Simulation summary

We ran r2SCAN meta-GGA on TiMnIr2 in Fm-3m and found that its magnetization is 0.99 T and its degree of spin polarisation at the Fermi energy is 19 %. We ran r2SCAN meta-GGA on thallium silver calcium fluoride (TlAg2CaF8) in P2/m and found that its magnetization is 0.071 T and its degree of spin polarisation at the Fermi energy is -100 %. When LiSrCeCl6 in P-31c is calculated with r2SCAN+U, the magnetization is 0.045 T. When (NH4)2Ni(H2P2O7)2·2H2O in P-1 is calculated with r2SCAN+U+rVV10, the magnetization is 0.066 T. When LiReBr6 in C2/m is calculated with r2SCAN+rVV10, the magnetization is 0.11 T and the degree of spin polarisation at the Fermi energy is 100 %. We ran r2SCAN meta-GGA on intermetallic Fe2NiGa in P4/mmm and found that its magnetization is 1.36 T and its degree of spin polarisation at the Fermi energy is -47 %. When Fe2NiGa (inverse Heusler, Hg2CuTi type, F-43m) is measured, the saturation moment per atom is 1.222 μB (SQUID magnetometry). When Br2Cs2F4U in Immm is calculated with r2SCAN+U, the magnetization is 0.087 T. When RbAgRhCl6 in P312 is calculated with r2SCAN+rVV10, the magnetization is 0.045 T and the degree of spin polarisation at the Fermi energy is -100 %. When cesium sodium vanadium selenide (CsNaVSe3) in Cmcm is calculated with r2SCAN+rVV10, the magnetization is 0.067 T. When intermetallic ZrNi15In4 in P4/mmm is calculated with r2SCAN meta-GGA, the magnetization is 0.15 T and the degree of spin polarisation at the Fermi energy is -69 %. When intermetallic CoPdAl2 in P4/mmm is calculated with r2SCAN meta-GGA, the magnetization is 0.20 T and the degree of spin polarisation at the Fermi energy is 19 %. We ran r2SCAN meta-GGA on hafnium zirconium cobalt silicide (Hf2ZrCo2Si3) in Cmcm and found that its magnetization is 0.14 T and its degree of spin polarisation at the Fermi energy is -34 %. When rubidium lanthanum neptunium sulfide (Rb2La2NpS6) in C2/m is calculated with r2SCAN+rVV10, the magnetization is 0.099 T. When intermetallic MgFe4Al8 in I4/mmm is calculated with r2SCAN meta-GGA, the magnetization is 0.47 T and the degree of spin polarisation at the Fermi energy is -29 %. When Mn2(CO3)3 in P1 is calculated with r2SCAN+U, the magnetization is 0.26 T. When MnNi2Zn2 in C2/m is calculated with r2SCAN meta-GGA, the magnetization is 0.81 T and the degree of spin polarisation at the Fermi energy is -6 %. When intermetallic Fe13Co3 in Amm2 is calculated with r2SCAN meta-GGA, the magnetization is 2.52 T and the degree of spin polarisation at the Fermi energy is -48 %. When Rb2Mg3PaF12 in R-3m is calculated with r2SCAN meta-GGA, the magnetization is 0.044 T. We ran r2SCAN+rVV10 on cesium potassium uranium telluride (CsK3U2Te6) in C2/m and found that its magnetization is 0.099 T and its degree of spin polarisation at the Fermi energy is 100 %. When intermetallic FeRhCu in P4/nmm is calculated with r2SCAN meta-GGA, the magnetization is 1.21 T and the degree of spin polarisation at the Fermi energy is -50 %. When SrLa3Cu2O8 in Amm2 is calculated with r2SCAN meta-GGA, the magnetization is 0.063 T and the degree of spin polarisation at the Fermi energy is -90 %. When intermetallic La5Zn2Ga in I4/mcm is calculated with r2SCAN meta-GGA, the magnetization is 0.060 T and the degree of spin polarisation at the Fermi energy is -1 %. When lanthanum rhodium iridium arsenide (La2Rh3IrAs4) in P-4m2 is calculated with r2SCAN meta-GGA, the magnetization is 0.029 T and the degree of spin polarisation at the Fermi energy is 18 %. When intermetallic MnRh in Cmmm is calculated with r2SCAN meta-GGA, the magnetization is 0.52 T and the degree of spin polarisation at the Fermi energy is 32 %.